Calculated properties

DFT-LDA run on SrHgSi (P63/mmc), +1.6% uniaxial strain along [0001] finished: mean atomic volume = 24.2 Å³/atom
r²SCAN run on Al6PtBa (P4/mmm, no. 123) finished: mean atomic volume = 20.7 Å³/atom
r2SCAN+D3(BJ) run on AlNbO4 (I-4m2), started as Imm2 finished: ΔE relative to I-4m2 = 0.00 meV atom⁻¹
HSE run on BiCdCaK2Sb (I212121, no. 24) finished: average nearest-neighbor distance around Bi (CN = 4) = 3.131 angstrom
HSE run on GaCuGe2O6 (R3, no. 146), on the lattice of CuGaSn2O6 (remark: doubtful) finished: calculated band gap = 0.21 eV
r²SCAN run on BaCaAuAs (F-43m) (remark: doubtful: two programs disagree under PBEsol) finished: average lattice thermal conductivity of the isotopically pure crystal at 300 K = 0.629 W/mK
rev-vdW-DF2 run on orthorhombic Sb2Se3 (Pnma) finished: mean atomic volume = 28.5 Å³/atom [experiment: volume = 26.92 Å³/atom (diffraction)]
GGA-PBEsol run on vacancy-ordered double perovskite SnRb2Cl6, -2% uniaxial strain along [001] finished: mean atomic volume = 28.5 Å³/atom [experiment: unstrained SnRb2Cl6 (Fm-3m): volume = 28.94 Å³/atom (diffraction)]